First-principles data

TaSiTe in P4/nmm, neutral silicon-on-tantalum antisite defect, 24-atom cell, from the pure elements / HSE06 (remark: doubtful: it includes the strain energy of another functional's geometry) / energy of formation 3.27 eV
Sn$_3$Si$_4$Ge$_7$ in R3, carbon-on-germanium substitution (site 2 of 3), 1 in 14 / HSEsol / computed width of the largest electronic gap close to E$_F$ 0.761 eV / computed electronic gap between occupied and empty levels 0.761 eV
Mg2ScZn in P4mm, (110) surface, 4.4 Å film / HSE06 / computed VBM–CBM gap 0.00 eV
HfFeNiSi$_2$(100) surface in I$\bar{4}$m2, 7.4 Å film / PBEsol / mean density of states in a window of roughly ±0.2 eV centred on E$_F$ 0.841 states/eV per atom / near-E$_F$ spin polarization 11.38 % / maximum site-projected spin moment 0.942 μ_B
Hf$_6$MnZn$_5$(001) surface in Immm, 6.8 Å film / HSE06 (remark: doubtful: it includes the strain energy of another functional's geometry) / specific surface energy 1.90 J m⁻²
CaIrInGa$_2$Al(001) surface in Pmma, 21.3 Å film / PBEsol / mean density of states in a window of roughly ±0.2 eV centred on E$_F$ 0.388 states/eV per atom
Ta2WMoC4 in P3m1, (11-20) surface, 5.9 Å film / SG4 / work function φ 4.12 eV
stannite-type Cu₂HgSnTe₄, Na_{Hg} defect, 1 in 4 / r2SCAN / energy of substitution -0.93 eV
NiAs-type titanium(II) selenide in P6$_3$/mmc, zinc-on-titanium substitution, 1 in 18 / r2SCAN+SOC (remark: doubtful: it includes the strain energy of another functional's geometry) / energy of substitution 2.10 eV
ordered CdSe$_{0.2}$Te$_{0.8}$ in I$\bar{4}$m2, phosphorus-on-tellurium substitution (site 2 of 2), 1 in 12 / SOGGA / computed width of the largest electronic gap close to E$_F$ 0.501 eV / computed electronic gap between occupied and empty levels 0.000 eV [expt.: undoped CdSe0.2Te0.8 (alloy, F-43m): band gap = 1.43 eV (photoluminescence)]
Sn2NiF6 in P-3, (10-10) surface, 15.2 Å film / HSE06 / maximum site-projected spin moment 1.802 μ_B
CaAuP in P6$_3$/mmc, tin-on-phosphorus substitution, 1 in 8 / HSE06 (remark: doubtful) / total spin moment per cell 0.000 μ_B / maximum site-projected spin moment 0.000 μ_B
Zr$_3$NbAl$_2$C$_2$ in P3m1, neutral zirconium-on-niobium antisite defect, 32-atom cell / mBEEF / mean density of states in a window of roughly ±0.4 eV centred on E$_F$ 0.358 states/eV per atom
Cu$_2$SiSe$_3$ in Cmc2$_1$ / MACE-MPA-0 (machine-learned potential) / bulk modulus 60 GPa
Ca$_3$Pd$_2$Au$_7$ in C2/m, sodium-on-calcium substitution (20-fold site), 1 in 9 / PBEsol / mean density of states in a window of roughly ±0.4 eV centred on E$_F$ 0.364 states/eV per atom
Ir$_6$Al$_2$B in Fm$\bar{3}$m / PBEsol / mean density of states in a window of roughly ±0.2 eV centred on E$_F$ 0.580 states/eV per atom / modulus of rigidity (Hill average) 136.4 GPa / VRH-averaged elastic modulus E 354.3 GPa / second-order elastic constant C$_{11}$ 460.4 GPa / second-order elastic constant C$_{12}$ 210.2 GPa / second-order elastic constant C$_{44}$ 144.5 GPa
La$_2$Ag$_3$CuAl$_4$ in P$\bar{4}$m2, neutral lanthanum-on-aluminum antisite defect (site 1 of 3), 40-atom cell, from the pure elements / r2SCAN / energy of formation 1.10 eV
Hf$_3$Si$_2$(101) surface in P4/mbm, 9.6 Å film / rev-vdW-DF2 (remark: doubtful: it includes the strain energy of another functional's geometry) / specific surface energy 2.64 J m⁻²
VB2F8 in C2/m, O substituting for F (site 3 of 3), 3.12% O / r2SCAN+D3(BJ) / cell parameter a 9.427 Å / lattice parameter b 5.960 Å / lattice parameter c 4.736 Å / average distance from the dopant site to its nearest neighbor 1.423 Å / ΔV/V (per-atom volumes) 0.075 %
Ta$_3$Cu$_2$ in I4/mmm / r2SCAN / cell parameter a 3.259 Å / lattice parameter c 14.65 Å
Sc$_6$GeSe$_2$S$_3$(010) surface in C2/m, 5.6 Å film / r2SCAN / work function φ 2.89 eV
strontium tin oxide in Imma, silver-on-tin substitution, 12.5% Ag / r2SCAN / cell parameter a 5.692 Å / lattice parameter b 8.112 Å / lattice parameter c 5.755 Å / mean distance between the dopant and its 6 nearest neighbours 2.092 Å / ΔV/V (per-atom volumes) 0.186 %
Na$_3$NbS$_2$Se$_2$ in Fmm2, neutral niobium-on-sodium antisite defect (14-fold site), 32-atom cell / PBEsol / computed width of the largest electronic gap close to E$_F$ 0.873 eV / computed electronic gap between occupied and empty levels 0.187 eV
RbLiWO$_4$ in I$\bar{4}$ / PBEsol (remark: doubtful) / harmonic mean of the directional hole effective masses 4.460 mₑ
ordered PbS$_{0.6}$Se$_{0.2}$Te$_{0.2}$ in Imm2, neutral sulfur vacancy (site 3 of 3), 30-atom cell / DD-r2SCANH+SOC / computed electronic gap between occupied and empty levels 0.062 eV
Pd$_5$GaP in P4/mmm, indium-on-gallium substitution, 1 in 4 / r2SCAN / energy of substitution -0.07 eV
ordered In$_{0.75}$Ga$_{0.25}$Te$_{0.75}$Se$_{0.25}$ in P1 / LDA / V/N 26.5 Å3/atom
TiNb2Ge2 in P4/mbm / r2SCAN / cell parameter a 6.781 Å / lattice parameter c 3.567 Å / crystal density 7.673 g cm⁻³ / average distance from each atom to its closest neighbor 2.590 Å / closest atom–atom distance 2.548 Å
In$_4$Hf$_2$SnO$_{12}$ in P1 / PBEsol (remark: doubtful) / harmonic mean of the directional hole effective masses 2.595 mₑ
Mg$_4$YPt$_5$ in P4/mmm, neutral platinum-on-magnesium antisite defect (10-fold site), 40-atom cell, from the pure elements / vdW-DF2 (remark: doubtful: it includes the strain energy of another functional's geometry) / energy of formation 1.66 eV
CuS in F-43m / r2SCAN / bulk modulus 91 GPa
Li4CuNBr2 in Immm, (100) surface, 5.5 Å film / r2SCAN / computed VBM–CBM gap 0.00 eV